Calculated properties

crystal, symmetry, case, experiment, theory, remark, calculated Eg (direct) [eV]
MoSTe, R3m, at 4 GPa, -, DFT (PBE), -, 1.584
GaAlN2, P3m1, +1% uniaxial strain parallel to [0001], -, HSE06@PBE, -, 3.970
Ba2ZrTiO6, Fm-3m, -, -, DFT (PBE), -, 2.327
K2Ge2Cl3Br3, P-4m2, -, -, DFT (PBEsol), -, 0.290
Na2SrCdSb2, Pmc21, -, -, HSE06+D3(BJ), -, 0.891
Ge2Bi2Te5, R3m, +2% biaxial (0001) strain at constant perpendicular cell length, -, DFT-LDA, -, 0.313
Ge3Si, R3m, +3.6% shear strain between [0001] and [11-20], -, B3LYP, -, 1.288
Pb2TiSnO6, P4/mmm, -, -, LAK, -, 2.398
BaCaTi2O6, Fm-3m, +3% (110) biaxial strain, -, LDA (VWN), -, 1.547
wurtzite MgTe, -, initialized in the wurtzite phase, "band gap 3.49 eV (β, wurtzite, direct)", DFT (PBE), -, 2.503
K2PtBr4, P4/mmm, "+2.4% biaxial strain in the (001) plane, other dimensions held", -, DFT (PBE), -, 1.476
Zr3TiO6Se2, Pm, at 12 GPa, -, HSE06 hybrid DFT, -, 2.169
ZrCrO5, Pm, -, -, DFT (PBEsol), doubtful: the gap is so narrow that the bands may be crossed or inverted, 0.497
Cd2SeTe, P3m1, -, -, HSE06+D4+SOC, -, 0.770
Cs2SnBr6, Fm-3m, fixed Cs2SnI6 cell, -, HSE06 hybrid DFT, -, 2.830
B2AlSb3, Imm2, -, -, HSE06@PBE, -, 1.143
Sb2STe2, R3m, -, -, HSEsol, -, 0.671
HfZr2TiO8, I-4, -1% uniaxial strain parallel to [110], -, r2SCAN meta-GGA, -, 3.941
BeCd3O4, P3m1, -, -, HSE06@PBE, -, 1.440
Bi3SbTe6, -, sheet, -, HSE06@PBE, -, 1.602
ZrPtS2Se2, P3m1, +0.75% shear strain between [0001] and [1-100], -, DFT (PBEsol), doubtful: the gap is so narrow that the bands may be crossed or inverted, 0.608
SnGeSb4S8, Cm, -, -, HSE06@PBE, -, 0.817
K4NaCl5, C2/m, -2% (001) biaxial strain, -, HSE06@PBE, -, 6.340
Ga4PAs3, R3m, +0.5% biaxial strain in the (0001) plane, "Ga4PAs3 (alloy, F-43m): band gap 1.72 eV (film, photoluminescence)", PBE0, -, 1.807